Calculated properties

Task: estimate the GAM result for cubic Ti3AlC [Pm-3m].
Answer: average volume per atom 14.3 Å^3/atom

Q: What does AM05 give for Nb3In [Pm-3n] (at 3 GPa)?
A: The average volume per atom is 17.8 Å^3/atom.
Experiment gives Nb3In (Pm-3n) at ambient pressure a volume of 18.64 Å³/atom (diffraction).

Q: What does optPBE-vdW give for rhombohedral KNaBa2Br6 [R3]?
A: The average volume per atom is 39.9 Å^3/atom.

Q: What does rVV10 give for hexagonal N [P63/mmc] (at 1.5 GPa) (remark: doubtful: two programs disagree under rVV10)?
A: The average volume per atom is 16.5 Å^3/atom.

Q: What does GFN1-xTB (tight binding) give for SiC [C2/m] (-2.4% uniaxial strain along [100])?
A: The average volume per atom is 11.4 Å^3/atom.
As measured, unstrained SiC (R3m) has a volume of 10.33 Å³/atom (diffraction).

Q: What does MACE-MPA-0 (machine-learned potential) give for monoclinic Rb2KTlCl4 [P2/m]?
A: The average volume per atom is 35.6 Å^3/atom.

Q: What does MS-PBEl give for chalcopyrite AgTlSe2 [I-42d]?
A: The average volume per atom is 29.6 Å^3/atom.
When AgTlSe2 (P-31m) is measured, the volume is 28.01 Å³/atom (diffraction).

Task: estimate the r2SCAN result for tetragonal K2BaTa2O7 [I4/mmm] (at 4 GPa).
Answer: average volume per atom 14.2 Å^3/atom

Q: What does r²SCAN+D3(BJ) give for tetragonal KNa2VO4 [I-42m]?
A: The average volume per atom is 14.6 Å^3/atom.

Task: estimate the PET-OMat-S (machine-learned potential) result for Ga5P4As [R3m].
Answer: average volume per atom 21.4 Å^3/atom

Q: What does SOGGA give for rhombohedral Pb2Zn2S3Te [R3m]?
A: The average volume per atom is 26.4 Å^3/atom.

Q: What does PET-OMAD-S (machine-learned potential) give for ferroelectric orthorhombic HfO2 (-2% biaxial strain in the (001) plane)?
A: The average volume per atom is 10.6 Å^3/atom.
When unstrained HfO2 (P21/c) is measured, the volume is 11.53 Å³/atom (diffraction).

Task: estimate the PBEsol result for rhombohedral ordered AlAs0.2Sb0.8 [R3m].
Answer: average volume per atom 28.0 Å^3/atom

Q: What does PBEsol give for orthorhombic BaCaSiBi [Pmmm]?
A: The average volume per atom is 29.6 Å^3/atom.

Q: What does HSE06 give for LiBaP [P63/mmc]?
A: The average volume per atom is 25.4 Å^3/atom.

Task: estimate the PBEsol+D3 result for rhombohedral KSnP [R3m].
Answer: average volume per atom 28.1 Å^3/atom

Task: estimate the LDA result for rhombohedral ordered PbSi1.5Ge2.5 [R3m].
Answer: average volume per atom 23.8 Å^3/atom

Task: estimate the r2SCAN result for L12 Ni3Ge [Pm-3m] (+1.6% uniaxial strain along [111]).
Answer: average volume per atom 11.1 Å^3/atom

Q: What does HSE06 give for trigonal Mg2Hg2SSe3 [P3m1]?
A: The average volume per atom is 27.0 Å^3/atom.

Q: What does r2SCAN give for tetragonal TaCo3Zn2 [P4/mmm] (remark: doubtful)?
A: The average volume per atom is 12.8 Å^3/atom.

Q: What does HISS+SOC give for trigonal Mg2Be4S3Se3 [P3m1]?
A: The average volume per atom is 18.3 Å^3/atom.

Q: What does PET-OMat-S (machine-learned potential) give for tetragonal Ga4Al2P3As3 [P-4m2] (+3% uniaxial strain along [100])?
A: The average volume per atom is 22.6 Å^3/atom.

Q: What does PBEsol give for orthorhombic Sc2TiCu3 [Cmmm]?
A: The average volume per atom is 15.7 Å^3/atom.

Task: estimate the r²SCAN+rVV10 result for hexagonal PbTe [P63/mmc].
Answer: average volume per atom 42.2 Å^3/atom
As measured, PbTe (Fm-3m) has a volume of 33.73 Å³/atom (diffraction).

Task: estimate the SevenNet-l3i5 (machine-learned potential) result for cubic YScZnNi [F-43m].
Answer: average volume per atom 19.1 Å^3/atom

Task: estimate the r²SCAN-L result for triclinic Ag2ScGaSSe3 [P1].
Answer: average volume per atom 25.5 Å^3/atom

Task: estimate the PBEsol result for monoclinic Co2NiSi3P6 [C2].
Answer: average volume per atom 16.3 Å^3/atom

Q: What does PET-OMat-S (machine-learned potential) give for monoclinic OsSbS [P21/c]?
A: The average volume per atom is 19.0 Å^3/atom.

Task: estimate the MACE-MPA-0 (machine-learned potential) result for cubic Ti6Ga2O [Fm-3m].
Answer: average volume per atom 15.1 Å^3/atom

Q: What does LDA+U give for cubic SrMgZnAl [F-43m] (at 1.5 GPa)?
A: The average volume per atom is 21.1 Å^3/atom.

Task: estimate the BEEF-vdW result for CdZn3Se2Te2 [Pm].
Answer: average volume per atom 28.7 Å^3/atom

Q: What does PET-OMat-S (machine-learned potential) give for MnTiNbAu [P4mm]?
A: The average volume per atom is 16.4 Å^3/atom.